{"compound": "SrCuPdGa2", "space_group": "I-4m2, tetragonal", "method": "DFT (LDA)", "density of states within about 0.2 eV of the Fermi level [states/eV per atom]": 0.475}
{"compound": "YTi3", "space_group": "Cmcm, orthorhombic", "method": "DFT-PBEsol", "elastic Debye temperature [K]": 347.3}
{"compound": "stannite Cu2ZnSiSe4", "method": "DFT-PBEsol", "elastic constant C33 [GPa]": 97.76, "elastic constant C44 [GPa]": 41.48, "Poisson's ratio (Hill average)": 0.321, "longitudinal speed of sound in a polycrystal [km/s]": 4.608, "transverse speed of sound in a polycrystal [km/s]": 2.367, "elastic Debye temperature [K]": 286.9}
{"compound": "WRh2", "space_group": "Cmcm", "method": "SevenNet-0 (machine-learned potential)", "remark": "without LO-TO splitting", "highest zone-center phonon frequency [cm-1]": 211}
{"compound": "Cs2TaOF5", "space_group": "I4mm, tetragonal", "method": "DD-RSH-CAM+SOC", "calculated band gap [eV]": 10.43}
{"compound": "Ga3C", "space_group": "R-3m", "method": "hybrid DFT (HSE06)", "calculated band gap [eV]": 0.00}
{"compound": "trigonal Se", "method": "HSE06+D3(BJ)", "calculated band gap [eV]": 1.62, "experiment": "band gap 1.8 eV (grey (trigonal))"}
{"compound": "chalcopyrite CuGaTe2", "space_group": "I-42d", "system": "+0.75% uniaxial strain along [001]", "method": "DFT-PBEsol", "energy relative to the unstrained cell [meV/atom]": 0.223, "uniaxial stress, positive in tension [GPa]": 0.359}
{"compound": "Ga2AlN2P", "space_group": "Imm2, orthorhombic", "system": "under biaxial strain of +0.5% in the (100) plane", "method": "DFT (r2SCAN)", "volume [Å³/atom]": 13.8}
{"compound": "Rh2CuNi3", "space_group": "Cmmm, orthorhombic", "method": "DFT (LDA)", "net magnetic moment [μB/atom]": 0.16}
{"compound": "ordered Cd0.2Zn0.8Se0.8Te0.2", "space_group": "Imm2, orthorhombic", "system": "at p = 1 GPa", "method": "DFT (r2SCAN)", "lowest optical phonon at the zone centre (negative if imaginary) [cm⁻¹]": 34.76}
{"compound": "Zr6Ta3Ir2Rh", "space_group": "Cmmm", "system": "+1.5% biaxial strain in the (100) plane", "method": "hybrid DFT (HSE06)", "density of states within about 0.4 eV of the Fermi level [states/eV per atom]": 0.646, "energy relative to the unstrained cell [meV/atom]": 6.963, "mean in-plane stress, positive in tension [GPa]": 3.819}
{"compound": "β-V2O5", "system": "uniaxial [100] strain of +2.4%, laterally clamped", "method": "HSEsol", "calculated smallest direct gap [eV]": 3.208, "experiment": "unstrained V2O5 (Pmmn): smallest direct gap 2.3 eV (powder, diffuse reflectance)"}
{"compound": "InGa4N5", "space_group": "R3m", "method": "DFT-PBEsol", "mean electron effective mass [m_e]": 0.11}
{"compound": "V2GaC", "space_group": "R3m, rhombohedral", "method": "hybrid DFT (HSE06)", "density of states within about 0.2 eV of the Fermi level [states/eV per atom]": 0.398, "mean Fermi velocity [10⁵ m/s]": 4.307}
{"compound": "TaMoGe2Si2", "space_group": "Amm2, orthorhombic", "method": "DFT (r2SCAN)", "volume [Å³/atom]": 14.8}
{"compound": "ordered Zr3Se0.5S1.5", "space_group": "Amm2, orthorhombic", "method": "r²SCAN+rVV10", "calculated band gap [eV]": 0.00}
{"compound": "Zr2VN3", "space_group": "Immm, orthorhombic", "method": "hybrid DFT (HSE06)", "volume [Å³/atom]": 11.3}
{"compound": "LaLuCu2O2Te2", "space_group": "P4mm", "method": "hybrid DFT (HSE06)", "bulk modulus [GPa]": 75}
{"compound": "InAl2PSb2", "space_group": "Cm", "method": "DFT (r2SCAN)", "remark": "doubtful: the gap is so narrow that the bands may be crossed or inverted", "calculated band gap [eV]": 0.14}
{"compound": "Cr2Co", "space_group": "Fd-3m, cubic", "system": "under biaxial strain of -0.5% in the (111) plane", "method": "mBEEF", "remark": "doubtful: the average over energy may be far from the value at the Fermi level itself, and can even change the other way", "density of states within about 0.2 eV of the Fermi level [states/eV per atom]": 0.862}
{"compound": "Pb2SSe", "space_group": "I41/amd", "system": "at 1 GPa", "method": "SevenNet-l3i5 (machine-learned potential)", "volume [Å³/atom]": 28.0}
{"compound": "TiW2Al2", "space_group": "P4/mbm, tetragonal", "method": "MACE-MPA-0 (machine-learned potential)", "formation energy [eV/atom]": -0.01}
{"compound": "perovskite BaSnO3", "method": "DFT (r2SCAN)", "volume [Å³/atom]": 14.1, "experiment": "volume 13.87 Å³/atom (diffraction)"}